Computed values

At the r²SCAN level, CaIn2ZrO6 [R32] shows an enthalpy of formation of -2.5 eV per atom.
At the PBE level, LiCuHgI4 [#16] shows a minimum optical phonon frequency ω_min at the Γ point (imaginary modes negative) of 32.17 cm⁻¹.
According to PBE, BaTi2HfO6 [#123] has a calculated band gap of 0.0 eV.
According to r²SCAN, KScF4 (potassium scandium tetrafluoride) [#119] (remark: doubtful: it includes the strain energy of another functional's geometry) has an enthalpy of formation of -3.7 eV per atom.
According to PBEsol, hexagonal tungstia [#191] has a lattice parameter a of 7.407 Å, a c-axis lattice parameter of 3.808 Å, a density of 6.382 g/cm^3, a mean nearest-neighbor separation of 1.906 Å, a smallest first-neighbour distance of oxygen of 1.904 Å and a longest O bond length in the first coordination shell of 1.907 Å. When WO3 (P6/mmm) is measured, a = 7.298, c = 3.899 Å (diffraction). When WO3 (P21/c) is measured, the density is 7.16 g/cm³ (specific gravity).
At the PET-OMat-S (machine-learned potential) level, Cd8STe7 [#47] shows a V/N of 28 Å3/atom.
According to PET-MAD-S 1.6 (machine-learned potential), GaHfP2F [#187] (remark: without LO-TO splitting) has an ω_max(Γ) of 424 cm⁻¹.
At the PBEsol level, BeCd2Te3 [#156] shows an enthalpy of formation of -0.3 eV per atom.
According to PBE, TiIrO4 [Pmmm] (-1% uniaxial strain along [010]) has a lattice parameter a of 3.099 Å, a unit-cell parameter b of 6.392 Å, a c-axis lattice parameter of 6.534 Å, a density of 7.802 g/cm^3, a mean nearest-neighbor separation of 1.971 Å and a smallest first-neighbour distance of oxygen of 1.947 Å.
According to PBEsol, GaAlN2 [#6] (under biaxial strain of -2.4% in the (010) plane) has a directional harmonic mean hole mass ⟨1/m_h*⟩⁻¹ of 0.634 mₑ, a strain energy per atom of 15.56 meV per atom and an average in-plane stress (tensile positive) of -9.383 GPa.
According to PBE, PbZn4Se5 [#139] (P = 1.5 GPa) has a dilatation ΔV/V of -2.441 %.
According to rigid-ion Morse (force field), Ba3ZrTi2O9 [Cmmm] (-0.8% uniaxial strain along [100]) has a strain energy per atom of 0.708 meV per atom and a uniaxial tensile stress (negative in compression) of -2.113 GPa.
At the PBEsol level, TlYCdN2 [#25] shows a density of 6.767 g/cm^3, a mean nearest-neighbor separation of 2.429 Å, a lattice parameter a of 4.186 Å, a unit-cell parameter b of 4.201 Å, a c-axis lattice parameter of 6.052 Å and an average Tl-site bond length (6 nearest neighbors) of 2.974 Å.
At the PBEsol level, SrAsNO2 [P4/mmm] shows a V/N of 11 Å3/atom.
At the PBEsol level, ScGaO3 [#161] shows a static ε_r of 18.
At the r²SCAN level, NbMo3N4 [C2/m] (+1% biaxial strain in the (010) plane, other dimensions held) shows a mean density of states in a window of roughly ±0.4 eV centred on E_F of 0.440 states/eV per atom.